{"compound": "Zn₄SnCdMg₂O₈", "space_group": "No. 1", "method": "GGA-PBEsol", "V/N [Å³/atom]": 13.0}
{"compound": "BaPI", "space_group": "Cc", "system": "(010) surface, 7.6 Å film", "method": "GGA-PBE", "remark": "doubtful: the cells may differ in a second way, such as a distortion that only some of them made, so their differences needn't come from the stated change", "CBM depth below vacuum [eV]": 3.84}
{"compound": "BiAlW", "space_group": "No. 107", "system": "neutral Bi antisite on the W site, 27-atom supercell", "method": "GGA-PBE", "average nearest-neighbor outward relaxation at the defect site [Å]": 0.078, "largest displacement magnitude among host-lattice atoms [Å]": 0.135}
{"compound": "Hf₅C₂N₃", "space_group": "No. 12", "system": "O substitutional on N (site 2 of 2), substituted fraction x = 1/9", "method": "GGA-PBE", "electronic density of states near the Fermi level (within about 0.4 eV) [states/eV per atom]": 0.242}
{"compound": "Bi₂O₂S", "space_group": "No. 69", "system": "neutral Bi monovacancy, 25-atom supercell", "method": "GGA-PBEsol", "remark": "doubtful: the moment doesn't fit the electron count, so bands are partly filled on this k-mesh", "net μ_spin per cell [μB]": 0.572, "largest local magnetic moment (spin contribution) [μB]": 0.090}
{"compound": "TaLiO₃", "space_group": "No. 12", "method": "MACE-MPA-0 (machine-learned potential)", "V/N [Å³/atom]": 12.5, "measured": "TaLiO3 (R3c): volume 10.57 Å³/atom (293 K, diffraction)"}
{"compound": "VRuO₄", "space_group": "No. 65", "method": "r²SCAN", "electronic density of states near the Fermi level (within about 0.2 eV) [states/eV per atom]": 0.516}
{"compound": "Mg2Si", "space_group": "Fm-3m", "system": "neutral Li interstitial, 24-atom cell", "method": "GGA-PBEsol", "largest displacement magnitude among host-lattice atoms [Å]": 0.081}
{"compound": "B4 MgO", "method": "MACE-MPA-0+D3(BJ) (machine-learned potential)", "V/N [Å³/atom]": 11.8, "measured": "MgO (Fm-3m): volume 9.34 Å³/atom (296 K, diffraction)"}
{"compound": "C38-type AlMnGe", "system": "(100) face, slab thickness = 3.8 Å", "method": "GGA-PBEsol", "vacuum work function [eV]": 4.53}
{"compound": "WSnSe4", "space_group": "P-6m2", "method": "GGA-PBEsol", "remark": "doubtful: it includes the strain energy of another functional's geometry", "formation energy per atom [eV per atom]": -0.23}
{"compound": "AlCu", "space_group": "No. 166", "system": "(11-20) face, slab thickness = 5.5 Å", "method": "WC", "vacuum work function [eV]": 3.89}
{"compound": "GaAlInN₃", "space_group": "No. 8", "method": "GGA-PBE", "remark": "doubtful", "directional harmonic mean hole mass ⟨1/mh*⟩⁻¹ [m0]": 0.480}
{"compound": "Sb4S3Te3", "system": "Br substituting for Te (site 1 of 3) in a sheet, 1 in 6", "method": "RPBE", "remark": "doubtful", "vacuum work function [eV]": 4.74}
{"compound": "wurtzite ZnTe", "space_group": "P63mc", "system": "(11-20) surface, 6.4 Å film", "method": "PET-OMAD-S (machine-learned potential)", "surface energy [J/m²]": 0.30, "measured": "ZnTe (F-43m): surface energy 0.56 J/m² ((110) face, fracture energy, fracture experiments)"}
{"compound": "PdAuSn8", "space_group": "C222", "system": "(010) surface, 11.6 Å film", "method": "GGA-PBEsol", "mean nearest-neighbor separation [Å]": 2.771, "distance between the top and bottom atomic planes of the slab [Å]": 8.578, "min. internuclear distance [Å]": 2.730}
{"compound": "SnSiGe₂", "space_group": "No. 115", "method": "LDA", "ΔE_mix vs. F-43m SiGe and F-43m SnGe [meV/atom]": 38.97}
{"compound": "In₄AsP₃", "space_group": "No. 215", "system": "N substitutional on As, substituted fraction x = 1/4", "method": "GGA-PBEsol", "calculated highest occupied to lowest unoccupied eigenvalue gap [eV]": 0.063}
{"compound": "Ga₅P₂Sb₃", "space_group": "No. 44", "method": "LDA", "formation energy per atom [eV per atom]": -0.19}
{"compound": "SnNiAu", "space_group": "No. 139", "method": "PET-OMat-S (machine-learned potential)", "Voigt–Reuss–Hill shear modulus [GPa]": 27.30, "VRH Young's modulus [GPa]": 75.22, "elastic stiffness constant C11 [GPa]": 132.8, "elastic stiffness constant C12 [GPa]": 71.06, "elastic stiffness constant C13 [GPa]": 89.27, "elastic stiffness constant C33 [GPa]": 177.7}
{"compound": "PbGe₂Si₉C₁₂", "space_group": "No. 156", "method": "PET-MAD-S 1.6 (machine-learned potential)", "V/N [Å³/atom]": 11.2}
{"compound": "NbTiO₄", "space_group": "No. 113", "system": "(100) face, slab thickness = 9.4 Å", "method": "LDA", "mean nearest-neighbor separation [Å]": 1.875, "distance between the top and bottom atomic planes of the slab [Å]": 8.978, "min. internuclear distance [Å]": 1.804}
{"compound": "MoNa₂O₄", "space_group": "No. 227", "method": "r²SCAN", "calculated electronic band gap [eV]": 4.74, "measured": "optical gap 4.57 eV (absorption edge from [F(R)hv]^2 plot, UV-Vis diffuse reflectance)"}
{"compound": "MoW₂GeSi₅", "space_group": "No. 8", "system": "(010) face, slab thickness = 4.5 Å", "method": "GGA-PBEsol", "surface energy [J/m²]": 2.32}